First-principles data

With PET-OMat-S (machine-learned potential), we obtain for NbSnS4 (P-6m2) (remark: doubtful: it includes the strain energy of another functional's geometry) a formation enthalpy of -0.5 eV per atom.
Calculations on CdI2-type MgI2 (P-3m1) with r2SCAN+D3(BJ) yield an electron band mass of 0.48 m0.
Calculations on ZnHfO3 (R32) (+2.25% [0001] uniaxial strain) with WC yield an electron band mass of 0.36 m0.
Calculations on NbTaC2 (Cm) with PET-OMat-S (machine-learned potential) yield a formation enthalpy of -0.6 eV per atom.
Calculations on B2 ZrCu with PBEsol yield a crystal density of 7.659 g/cc, an avg. NN distance rNN of 2.793 Å, a lattice parameter a of 3.225 Å and a minimum nearest-neighbour distance for Cu of 2.793 Å. In the lab, it shows a = 3.262 Å (experimental value quoted from Pearson's handbook). In the lab, ZrCu (amorphous, metallic glass) shows a density of 7.33 g/cm³.
With PBEsol, we obtain for a 2D sheet of Ga4TeSSe2 a lowest ω_opt(Γ) (< 0 if imaginary) of 51.32 cm⁻¹.
Calculations on Cu2AgCl3 (I-4m2) with GFN1-xTB (tight binding) yield a lowest ω_opt(Γ) (< 0 if imaginary) of 47.72 cm⁻¹.
With r2SCAN0, we obtain for CoMgO2 (Pmc21) (-2.25% isotropic strain within the (001) plane) a calculated band gap Eg of 4.1 eV.
Calculations on CaCu5-type Co5La with PBEsol yield a density of states within about 0.2 eV of the Fermi energy of 1.589 states/eV per atom, a spin polarization ratio near the Fermi energy of -79.92 % and a largest on-site spin moment of 1.450 μ_B. In the lab, Co5La (P6/mmm) shows an ordered moment of 1.76 μB (for Co, 293 K, time-of-flight neutron powder diffraction).
With LAK, we obtain for BiPS4 (bismuth thiophosphate) (Cmcm) a volume of 27 Å³/atom. Experiment gives BiPS4 (Ibca) a volume of 24.13 Å³/atom (diffraction).
With LDA, we obtain for tetradymite-type Sb2SeTe2 (R-3m) a volume of 29 Å³/atom. Experiment gives Sb2SeTe2 (R-3m) a volume of 30.32 Å³/atom (302 K, diffraction).
Calculations on NiK2GeO4 (Pc) with PBE+U yield a formation enthalpy of -1.9 eV per atom.
Calculations on Nb4C3N (Pm-3m) with PBE (remark: doubtful) yield a density of states within about 0.2 eV of the Fermi energy of 0.369 states/eV per atom.
With LDA, we obtain for a sheet of TaSnSe2S2 a density of states within about 0.2 eV of the Fermi energy of 0.494 states/eV per atom.
With rSCAN, we obtain for SnGe2O6 (C2) a volume of 15 Å³/atom.
With PBE, we obtain for CdMg3O4 (Cm) (+5.4% shear strain between [010] and [001]) a calculated band gap Eg of 1.8 eV.
Calculations on TaPb2FeO6 (Fm-3m) with LDA (VWN)+U (remark: doubtful) yield a largest on-site spin moment of 4.242 μ_B. When TaPb2FeO6 (alloy, R3m) is measured, the ordered moment is 3.08 μB (for Fe, 10 K, neutron powder diffraction).
Calculations on NbV2RuO8 (Cm) with PBEsol yield a distance from niobium to the closest atom in its first coordination shell of 1.794 Å and a longest Nb bond length in the first coordination shell of 2.238 Å.
Calculations on PdPt3GeSi3 (Pm) with rev-vdW-DF2 yield a formation enthalpy of -0.5 eV per atom.
Calculations on Y2LuScO6 (P-6m2) with PBEsol yield a lowest ω_opt(Γ) (< 0 if imaginary) of 73.28 cm⁻¹, a mean high-frequency relative permittivity of 4.232, a static refractive index n(0) averaged over directions of 2.057 and a double refraction (ne − no) of -0.012.
Calculations on Pb2CuTeO6 (I4/m) (-1% biaxial strain in the (001) plane) with r2SCAN (remark: doubtful) yield a harmonic average of the effective mass of holes over crystal directions of 1.097 m0.
Calculations on NiCoSi4 (C2/m) with PBE yield a distance from silicon to the closest atom in its first coordination shell of 2.304 Å and a longest Si bond length in the first coordination shell of 2.732 Å.
With EAM (force field), we obtain for ReW3 (Immm) (+3% [001] uniaxial strain) an E_strain of 17.98 meV per atom and a longitudinal stress in uniaxial tension (+) or compression (−) of 12.99 GPa.
With HSE06@PBE, we obtain for cesium bismuth bromide perovskite (+1.5% [1-100] uniaxial strain) a calculated direct gap Eg,dir of 3.121 eV. In the lab, Cs3Bi2Br9 (P-3m1) shows a band gap of 2.54 eV (undoped).
Calculations on CuPt-ordered Ga2PAs (R3m) (+0.5% [11-20] uniaxial strain) with MACE-MPA-0+D3(BJ) (machine-learned potential) yield a volume of 22 Å³/atom.
Calculations on GaAl4P4As (R3m) with HSE03 yield a calculated band gap Eg of 1.9 eV.
Calculations on a 2D sheet of HfSSe with BLYP+SOC yield an E_vac − E_CBM of 4.7 eV.
Calculations on zinc-blende aluminum arsenide with PBEsol+D3 yield a volume of 23 Å³/atom. In the lab, AlAs (F-43m) shows a volume of 22.67 Å³/atom (diffraction).
With PBEsol, we obtain for AgScO2 (P63/mmc) a calculated direct gap Eg,dir of 2.580 eV.
With PBE, we obtain for VTaS5 (I4mm) (under an applied pressure of 8 GPa) a volume of 23 Å³/atom.
With r2SCAN+rVV10, we obtain for In3Ga3WO12 (R3) (+2% biaxial strain in the (0001) plane) a calculated band gap Eg of 2.7 eV.
Calculations on Cu2TaNbO6 (R-3) with PBEsol yield a harmonic average of the effective mass of holes over crystal directions of 2.678 m0.